ordered Mg₀.₈Zn₀.₂O (R3̄m, #166) by SevenNet-l3i5 (machine-learned potential) (remark: without LO-TO splitting) -> top optical phonon 608 cm-1
CaSO₄ (F4̄3m, #216), +1% [001] uniaxial strain by MACE-MPA-0+D3(BJ) (machine-learned potential) (remark: without LO-TO splitting) -> top optical phonon 1064 cm-1; vs experiment: unstrained CaSO4 (Cmcm): highest zone-centre phonon = 1160 cm⁻¹ (Raman)
CuCd2GaS4 (I-42m), -2.4% biaxial strain in the (100) plane by PET-MAD-S 1.6 (machine-learned potential) (remark: without LO-TO splitting) -> top optical phonon 335 cm-1
Ru₃RhN (Pm3̄m, #221) by GGA-PBE (remark: without LO-TO splitting) -> top optical phonon 361 cm-1
ordered In₀.₂₅Ga₀.₂₅Al₀.₅N (P3m1, #156) by GGA-PBE (remark: without LO-TO splitting) -> top optical phonon 783 cm-1
ordered Ge₀.₁Si₀.₉ (I4̄, #82) by GGA-PBE (remark: without LO-TO splitting) -> top optical phonon 495 cm-1
NbSSe, isolated sheet by PET-OMAD-S (machine-learned potential) (remark: without LO-TO splitting) -> top optical phonon 356 cm-1
CoPt₄Ni₃ (P4mm, #99) by PET-OMat-S (machine-learned potential) (remark: without LO-TO splitting) -> top optical phonon 236 cm-1
GaTa (Cmmm, #65), +1.5% [010] uniaxial strain by GGA-PBE (remark: without LO-TO splitting) -> top optical phonon 230 cm-1
PtNiSi₂ (Pmc2₁, #26), at p = 5 GPa by GGA-PBEsol (remark: without LO-TO splitting) -> top optical phonon 422 cm-1
In₅GaPAs₅ (P3m1, #156) by GFN1-xTB (tight binding) (remark: without LO-TO splitting) -> top optical phonon 324 cm-1
MgBr2, sheet by DFT-LDA (remark: without LO-TO splitting) -> top optical phonon 356 cm-1
4H-SiC, ε_biax = +2.4% in the (0001) plane, all other strains zero by EDIP (force field) (remark: without LO-TO splitting) -> top optical phonon 1083 cm-1; vs experiment: unstrained SiC (3-layer polytype, F-43m): highest zone-centre phonon = 795 cm⁻¹ (Raman)
TiVO4 (I-4m2) by PET-OMat-S (machine-learned potential) (remark: without LO-TO splitting) -> top optical phonon 597 cm-1
GeSi₂O₆ (C2, #5) by PET-OMAD-S (machine-learned potential) (remark: without LO-TO splitting) -> top optical phonon 1087 cm-1
KEuHfMoO6 (F-43m) by PET-OMat-S (machine-learned potential) (remark: without LO-TO splitting) -> top optical phonon 728 cm-1